First-principles data

Task: estimate the r2SCAN+rVV10 result for tungsten diselenide (P-6m2).
Answer: volume 20.9 Å³ per atom
As measured, WSe2 (P63/mmc) has a volume of 20.15 Å³/atom (diffraction).

Q: What does r2SCAN with spin–orbit coupling give for Ag2GeHgS3Se (Cm) (remark: The undoped crystal's own electrons and holes change the coefficient by 10 μV/K or more up to 10¹⁹ per cm³ at 600 K and up to 10²⁰ at 900 K, and the second set's often at heavier doping and lower temperature too. Those values, of which some even have their sign reversed, hang on the gap, and on giving electrons and holes the same relaxation time. r2SCAN usually makes a gap too narrow. HSE06 gives these bands a gap of 1.04 eV)?
A: The undoped conductivity over relaxation time (third, 300 K) is 0.00053 ×10¹⁸ per Ω m s, the undoped conductivity over relaxation time (third, 600 K) is 0.092 ×10¹⁸ per Ω m s and the undoped conductivity over relaxation time (third, 900 K) is 0.59 ×10¹⁸ per Ω m s.

Q: What does r2SCAN+rVV10 give for cubic indium arsenide (F-43m)?
A: The rms displacement along one axis at 0 K (In) is 0.042 Å and the rms displacement along one axis at 0 K (As) is 0.043 Å.

Q: What does r²SCAN give for CuCr4GeS8 (F-43m)?
A: The vibrational free energy (50 K) is 44 meV/atom, the vibrational free energy (100 K) is 43 meV/atom, the vibrational free energy (200 K) is 31 meV/atom, the vibrational free energy (298 K) is 9 meV/atom, the vibrational free energy (600 K) is -97 meV/atom and the vibrational free energy (1000 K) is -297 meV/atom.